TiCrC2 in R-3m, No. 166
functional: PET-OMat-S (machine-learned potential)
GH: 166.3 GPa
E_VRH: 402.7 GPa
single-crystal elastic constant C11: 439.8 GPa
single-crystal elastic constant C12: 116.7 GPa
single-crystal elastic constant C13: 133.3 GPa
single-crystal elastic constant C33: 440.6 GPa

Cs2CdS2O6 in R-3m, No. 166
functional: PBEsol
GH: 19.03 GPa
E_VRH: 48.45 GPa
single-crystal elastic constant C11: 95.68 GPa
single-crystal elastic constant C12: 43.63 GPa
single-crystal elastic constant C13: 18.53 GPa
single-crystal elastic constant C33: 31.07 GPa

Sc2InGaO6 in R3, No. 146
functional: MACE-MPA-0 (machine-learned potential)
GH: 71.55 GPa
E_VRH: 187.8 GPa
highest Γ-point phonon frequency of the simulation cell: 612.0 cm-1
mixing energy relative to ScInO3 and ScGaO3 in the R-3 structure: 8.323 meV atom⁻¹
Poisson's ratio (Voigt–Reuss–Hill average): 0.312
longitudinal wave speed cL in a polycrystal: 7.086 km/s

FeCoNi in Imm2, No. 44
functional: MACE-MPA-0 (machine-learned potential)
GH: 72.19 GPa
E_VRH: 190.0 GPa
Poisson's ratio (Voigt–Reuss–Hill average): 0.316
longitudinal wave speed cL in a polycrystal: 5.610 km/s
speed of sound (shear waves, polycrystal): 2.910 km/s
elastic-constant Debye temperature TD: 432.6 K
lab value: FeCoNi (alloy, Fm-3m): Young's modulus = 174 GPa (isotropic average from single-crystal sound velocities); FeCoNi (Fm-3m): shear modulus = 60 GPa (polycrystal), Poisson's ratio = 0.35 (polycrystal)

HgZn7SeS7 in Pm, No. 6
functional: SevenNet-l3i5 (machine-learned potential)
GH: 25.17 GPa
E_VRH: 66.70 GPa
highest Γ-point phonon frequency of the simulation cell: 311.1 cm-1
mixing energy relative to HgZn7S8 and HgZn7Se8 in the Pm structure: 3.949 meV atom⁻¹

LiAg2Br3 in Cmmm, No. 65
functional: WC
GH: 12.61 GPa
E_VRH: 34.45 GPa
Poisson's ratio (Voigt–Reuss–Hill average): 0.366
longitudinal wave speed cL in a polycrystal: 3.254 km/s
speed of sound (shear waves, polycrystal): 1.496 km/s

Si2CO6 in C2, No. 5
functional: LDA
GH: 60.77 GPa
E_VRH: 146.8 GPa

MnFeNi2 in Pmmm, No. 47
functional: MEAM (force field)
remark: not the ground state
GH: 69.27 GPa
E_VRH: 183.4 GPa

ordered Hf0.5Zr0.5O2 in I-4m2, No. 119
functional: PBEsol
GH: 42.34 GPa
E_VRH: 118.1 GPa
single-crystal elastic constant C11: 346.6 GPa
single-crystal elastic constant C12: 107.0 GPa
single-crystal elastic constant C13: 144.0 GPa
single-crystal elastic constant C33: 222.9 GPa

Ta3WMo2 in Amm2
functional: SevenNet-0 (machine-learned potential)
GH: 34.67 GPa
E_VRH: 99.04 GPa
highest Γ-point phonon frequency of the simulation cell: 176.1 cm-1
mixing energy relative to W2Mo and Ta2Mo in the Fmmm structure: -76.89 meV atom⁻¹
Poisson's ratio (Voigt–Reuss–Hill average): 0.428
longitudinal wave speed cL in a polycrystal: 4.304 km/s

YSc2In3AlGaN8 in Cm, No. 8
functional: PET-OMAD-S (machine-learned potential)
GH: 101.3 GPa
E_VRH: 256.7 GPa
highest Γ-point phonon frequency of the simulation cell: 651.0 cm-1
Poisson's ratio (Voigt–Reuss–Hill average): 0.267
longitudinal wave speed cL in a polycrystal: 6.953 km/s
speed of sound (shear waves, polycrystal): 3.919 km/s

BaSrZrTiO6 in Pmmm, No. 47
functional: MACE-MPA-0+D3(BJ) (machine-learned potential)
GH: 88.74 GPa
E_VRH: 225.6 GPa
highest Γ-point phonon frequency of the simulation cell: 766.0 cm-1

Zr3Ti3NiAl2 in Amm2, No. 38
functional: SevenNet-0 (machine-learned potential)
GH: 16.49 GPa
E_VRH: 46.83 GPa
highest Γ-point phonon frequency of the simulation cell: 275.1 cm-1

ZrSnSe4 in Imma, No. 74
functional: PET-MAD-S 1.6 (machine-learned potential)
GH: 21.34 GPa
E_VRH: 53.66 GPa
Poisson's ratio (Voigt–Reuss–Hill average): 0.257
longitudinal wave speed cL in a polycrystal: 3.482 km/s
speed of sound (shear waves, polycrystal): 1.991 km/s
elastic-constant Debye temperature TD: 219.5 K

Cd6Te5Se in P31m
functional: PET-OMat-S+D3(BJ) (machine-learned potential)
GH: 12.25 GPa
E_VRH: 33.40 GPa
single-crystal elastic constant C11: 57.94 GPa
single-crystal elastic constant C12: 35.51 GPa
single-crystal elastic constant C13: 27.39 GPa
single-crystal elastic constant C33: 69.74 GPa

ordered In0.75Ga0.25Sb in P-43m, No. 215
functional: MACE-MPA-0+D3(BJ) (machine-learned potential)
GH: 18.77 GPa
E_VRH: 49.73 GPa
highest Γ-point phonon frequency of the simulation cell: 197.8 cm-1
mixing energy relative to InSb and GaSb in the F-43m structure: 2.103 meV atom⁻¹
Poisson's ratio (Voigt–Reuss–Hill average): 0.325
estimated Vickers hardness (empirical correlation): 2.835 GPa

B6AsP2Sb3 in P31m, No. 157
functional: PBE
GH: 105.2 GPa
E_VRH: 243.5 GPa
highest Γ-point phonon frequency of the simulation cell: 720.7 cm-1
mixing energy relative to B2PSb and B2AsSb in the P3m1 structure: -5.399 meV atom⁻¹
Poisson's ratio (Voigt–Reuss–Hill average): 0.157
estimated Vickers hardness (empirical correlation): 15.89 GPa

CoCuAl2 in P4/mmm, No. 123
functional: MACE-MPA-0 (machine-learned potential)
GH: 70.94 GPa
E_VRH: 184.9 GPa
single-crystal elastic constant C11: 219.6 GPa
single-crystal elastic constant C12: 124.4 GPa
single-crystal elastic constant C13: 131.0 GPa
single-crystal elastic constant C33: 199.1 GPa

ScGe2SbTe5 in P3m1, No. 156
functional: rVV10
GH: 21.50 GPa
E_VRH: 54.97 GPa
single-crystal elastic constant C11: 76.98 GPa
single-crystal elastic constant C12: 22.62 GPa
single-crystal elastic constant C13: 26.95 GPa
single-crystal elastic constant C33: 65.71 GPa

Mg3ZnSn2O8 in R-3m, No. 166
functional: PBE
GH: 61.42 GPa
E_VRH: 161.1 GPa
highest Γ-point phonon frequency of the simulation cell: 671.9 cm-1
mixing energy relative to Zn2SnO4 and Mg2SnO4 in the Fd-3m structure: -1.465 meV atom⁻¹
Poisson's ratio (Voigt–Reuss–Hill average): 0.311
longitudinal wave speed cL in a polycrystal: 6.634 km/s

Sc3AlN4 in Pm-3m
functional: MACE-MPA-0 (machine-learned potential)
GH: 159.1 GPa
E_VRH: 383.1 GPa
mixing energy relative to ScN and AlN in the Fm-3m structure: 120.8 meV atom⁻¹
Poisson's ratio (Voigt–Reuss–Hill average): 0.204
longitudinal wave speed cL in a polycrystal: 10.14 km/s
speed of sound (shear waves, polycrystal): 6.186 km/s

Al6P2As3Sb in Cm, No. 8
functional: PET-MAD-S 1.6 (machine-learned potential)
GH: 39.42 GPa
E_VRH: 99.09 GPa
highest Γ-point phonon frequency of the simulation cell: 413.7 cm-1
Poisson's ratio (Voigt–Reuss–Hill average): 0.257
estimated Vickers hardness (empirical correlation): 5.952 GPa
longitudinal wave speed cL in a polycrystal: 5.944 km/s

Ca4F6BrCl in Pm, No. 6
functional: PET-MAD-S 1.6 (machine-learned potential)
GH: 22.87 GPa
E_VRH: 58.71 GPa
highest Γ-point phonon frequency of the simulation cell: 382.3 cm-1
mixing energy relative to Ca2F3Cl and Ca2F3Br in the R3m structure: 1.367 meV atom⁻¹

CoNiCu in P3m1, No. 156
functional: MACE-MPA-0 (machine-learned potential)
GH: 80.06 GPa
E_VRH: 207.9 GPa
single-crystal elastic constant C11: 303.8 GPa
single-crystal elastic constant C12: 122.8 GPa
single-crystal elastic constant C13: 90.79 GPa
single-crystal elastic constant C33: 333.2 GPa